1. O<sub>2</sub>Si (C222<sub>1</sub>, orthorhombic), uniaxially strained by +1.5% along [001]: DFT (r2SCAN) V/N 15 Å3/atom; vs lab value: unstrained O2Si (C2221): volume 15.08 Å³/atom (diffraction)
2. RhRuScZr (F-43m, cubic): MS-B86bl V/N 17 Å3/atom
3. GeTaY (P4/nmm, tetragonal): PET-OMat-S (machine-learned potential) V/N 21 Å3/atom
4. AlN<sub>2</sub>Sc (P3m1, trigonal), uniaxially strained by -1.5% along [11-20]: PET-MAD-S 1.6 (machine-learned potential) V/N 12 Å3/atom
5. Be<sub>5</sub>Se<sub>2</sub>Te<sub>3</sub> (I-4m2, tetragonal), external pressure of 3 GPa: sX-LDA V/N 19 Å3/atom
6. Cu<sub>2</sub>GeLi (Fm-3m, cubic): DFT (LDA) V/N 12 Å3/atom; vs lab value: volume 12.78 Å³/atom (diffraction)
7. MgCd2ZnSe4 (P-42m): PET-OMat-S (machine-learned potential) V/N 27 Å3/atom
8. hexagonal Li<sub>3</sub>P, external pressure of 6 GPa: DFT (LDA) V/N 12 Å3/atom; vs lab value: Li3P (P63/mmc) at ambient pressure: volume 14.63 Å³/atom (167 K, diffraction)
9. CN<sub>2</sub>TiV<sub>2</sub> (P-3m1, trigonal): PET-OMAD-S (machine-learned potential) V/N 9 Å3/atom
10. BeCaHP (P3m1, trigonal): DFT (LDA) V/N 13 Å3/atom
11. Ti4Ta4SiGe3 (Amm2), +1.2% biaxial strain in the (100) plane: DFT (PBEsol) V/N 17 Å3/atom
12. alpha-nitrogen (N), external pressure of 3 GPa: PBEsol+D3(BJ) V/N 15 Å3/atom